First-principles data

SevenNet-0 (machine-learned potential) run on tetragonal Ag2GaAlSe4 (#82), mercury-on-gallium substitution (HgGa), on 1 of 4 sublattice sites finished: substitution energy = 1.36 eV
PBE run on chalcopyrite CuInS2 (#122) finished: cell volume per atom = 21.9 Å³ per atom; vs expt.: volume = 21.20 Å³/atom (diffraction)
PBEsol run on hexagonal FeRhSi (#189) finished: mass density = 8.000 g cm⁻³, mean nearest-neighbour distance = 2.396 Å, cell length a = 6.244 Å, length of lattice vector c = 3.446 Å, mean interatomic distance between silicon and its 9 nearest neighbouring atoms = 2.467 Å
GLLB-SC run on Mg3Se2S (Cmc21) finished: orientationally averaged effective hole mass (harmonic average) = 0.699 m_e
HSE06@PBE run on alpha-PbO, two-dimensional (2D) nanosheet, 1 layer thick finished: calculated band gap Eg = 3.63 eV; vs expt.: bulk PbO (α-PbO litharge, tetragonal, P4/nmm): band gap = 1.92 eV
LDA run on CoCr2O4 spinel finished: maximum spin magnetic moment on a single atom = 2.580 Bohr magnetons
LDA (VWN) run on α-Ti(0001) surface (#194), 11.6 Å slab (remark: doubtful: it includes the strain energy of another functional's geometry) finished: surface energy per unit area = 2.15 J m⁻²; vs expt.: Ti (P63/mmc): mean surface energy = 1.7 J/m²
PBEsol run on monoclinic Pt8Ge3Si5 (#8), neutral antisite germanium on the silicon sublattice (GeSi) (next to 1 Ge, 6 Pt and 1 Si), periodic cell with 32 atoms finished: near-Fermi-level density of states (DOS, window half-width ≈ 0.4 eV) = 0.255 states/eV per atom
HSE06@PBE run on ZnSnAsP (Cc), (010) surface, 8.1 Å film finished: VBM depth below vacuum = 5.42 eV
optB88-vdW run on trigonal TaMoN2(10-10) surface (#164), 7.5 Å slab finished: work function = 4.62 eV
PBEsol run on monoclinic Ti3NbCN3(010) surface (#8), 4.5 Å slab finished: surface energy per unit area = 3.21 J m⁻²
PBE+rVV10L run on monoclinic BiSbSeTe2 (#12), two-dimensional (2D) nanosheet, 2 monolayers finished: calculated lowest direct band-gap energy E_dir = 0.486 eV
PBEsol run on monoclinic RbLiF2 (#15) finished: cell volume per atom = 15.5 Å³ per atom; vs expt.: volume = 15.92 Å³/atom (diffraction)
PBE run on orthorhombic CsKPdBr4 (#47), neutral vacant bromine site (VBr), periodic cell with 28 atoms finished: net spin magnetic moment per cell = 1 Bohr magnetons, maximum spin magnetic moment on a single atom = 0.549 Bohr magnetons
r2SCAN run on monoclinic ZrSnS4 (#10), two-dimensional (2D) nanosheet, 3 monolayers finished: calculated band gap Eg = 0.43 eV
LAK run on WZ AlAs(10-10) surface, 13.8 Å slab finished: VBM depth below vacuum = 5.64 eV; vs expt.: AlAs (F-43m): ionisation energy = 6 eV
PBE+D3 run on orthorhombic Ga2AlAs3(010) surface (#44), 6.0 Å slab finished: VBM depth below vacuum = 5.23 eV
r2SCAN run on Co2NiSi6 (P-3m1), (11-20) surface, 5.7 Å film finished: calculated band gap Eg = 0.00 eV
PBE run on monoclinic Mg4CdS5 (#8) finished: cell length a = 7.034 Å, b-axis length = 4.061 Å, length of lattice vector c = 16.73 Å
PBEsol run on tetragonal Zn5Se4Te(100) surface (#119), 4.1 Å slab finished: VBM depth below vacuum = 5.36 eV
PBE run on rhombohedral BiP(11-20) surface (#160), 6.1 Å slab (remark: doubtful) finished: calculated lowest direct band-gap energy E_dir = 0.362 eV
PBE run on cubic NiTe2 (#205), chromium-on-nickel substitution (CrNi), on 1 of 8 sublattice sites (remark: doubtful: the moment doesn't fit the electron count, so bands are partly filled on this k-mesh) finished: net spin magnetic moment per cell = 3.618 Bohr magnetons, maximum spin magnetic moment on a single atom = 3.283 Bohr magnetons
MACE-MPA-0 (machine-learned potential) run on tetragonal AgFeAs (#129) finished: cell volume per atom = 15.4 Å³ per atom
PBEsol run on orthorhombic PbF2 finished: E_f = -2.37 eV per atom; vs expt.: formation enthalpy = -664 kJ/mol (orthorhombic)